Simulation summary

compound; space group; theory; result; lab value
CaSeO4; I41/a; HSE06+D3; "theoretical least direct gap 6.09 eV; density 4.19 g/cm³; energy above competing phases -113 meV/atom"; density = 3.93 g/cm³ (tetragonal)
Na2O20PSi2Sr2Ti4V; No. 5; GW (G0W0 from r2SCAN); theoretical band gap 5.16 eV; -
PbS2Sn; No. 26; r2SCAN+rVV10; "density 6.42 g/cm³; energy above competing phases -2 meV/atom; cohesive energy 3.78 eV/atom"; PbS2Sn (teallite, GeS type, Pnma): density = 6.501 g/cm³ (298 K, X-ray diffraction)
Bi2HgPo4; No. 166; optB86b-vdW; volume 34.8 Å³ per atom; -
LiPb3; No. 221; r²SCAN; "density 9.35 g/cm³; energy above competing phases 14 meV/atom; cohesive energy 2.65 eV/atom; states at Fermi level 0.57 per eV per atom"; -
La4Si3; No. 63; r²SCAN; formation energy -0.71 eV per atom; -
CuFe3O6; C2/m; r2SCAN+U; net magnetic moment 1.30 μB per atom; -
cesium iodate; No. 160; r2SCAN+rVV10; volume 19.7 Å³ per atom; volume = 20.37 Å³/atom (296 K, diffraction)
GaScZr2; No. 123; PET-OMat; rise of pressure for each kelvin at fixed volume and 300 K by a learned potential 2.64 MPa/K; -
In2Pd2Sr; No. 139; PBEsol; formation energy -0.55 eV per atom; -
Na6S4Zn; No. 186; r2SCAN+rVV10; formation energy -1.25 eV per atom; -
HgS3Zn2; No. 44; HSE06; theoretical band gap 2.07 eV; -